Er2SnI2 (R-3m) / r2SCAN+rVV10 (remark: 4f moments left out) / magnetization M 0.00 μ_B/atom
Ta2PdSe4S2 (C2/m) / r2SCAN+rVV10 / interlayer slip barrier per unit area 4.69 meV Å⁻² / interlayer sliding barrier (at the harder gap if there are two) 4.69 meV Å⁻²
ZnGeO3 (#62), calcium-for-germanium substitution (CaGe) / r2SCAN, against HSE06's band edges / min(E_T − E_V, E_C − E_T) for the deepest defect level 1.15 eV
Mn2Ni (Pnma) / r²SCAN / transport spin polarisation P_t (negative for minority spin) 0.00 % / smallest principal plasma frequency 1.53 eV / largest principal plasma frequency 1.76 eV / ρ × λ 39.4 10⁻¹⁶ Ω m² / best-axis resistivity scaling figure of merit ρ_0 × λ 33.4 10⁻¹⁶ Ω m² / worst-axis ρλ product 43.3 10⁻¹⁶ Ω m²
AgInTe2 (I-42d), neutral Te vacancy, Te-rich / r2SCAN+rVV10 / E_f 2.15 eV
CaCu2O4 (I41/a), (211) surface / r²SCAN / surface energy σ 1.39 J/m²
wurtzite AlSb / HSE06+D3 / formation energy from the elements -0.17 eV per atom [measured: AlSb (F-43m): formation enthalpy -50.4 kJ/mol (298 K, tabulated standard enthalpy)]
rocksalt BaO / r²SCAN / hydrogenic acceptor binding energy 24.1 meV / hydrogenic donor ionization energy E_D 3.66 meV / effective Bohr radius of a hydrogenic donor 33.5 Å / ε_static (point-charge screening) 59.6
TbTiTaO6 (#31) / HSE06 / V/N 11.7 Å^3/atom
(201)-oriented Tb2MgPd2 surface (#127) / RPBE / RPBE adsorption energy of O -2.66 eV / *CO adsorption energy ΔE from RPBE -0.94 eV / E_ads(O) − E_ads(CO) (RPBE) -1.72 eV
Sr2CrMoO6 (I4/m), neutral O vacancy / r²SCAN / total magnetic moment difference (cell with one vacancy minus perfect cell) 0.00 μB
Ag2HgSiO4 (#82) / HSE06 with spin-orbit coupling where it matters, at 300 K / electron density-of-states effective mass (HSE06) 0.33 mₑ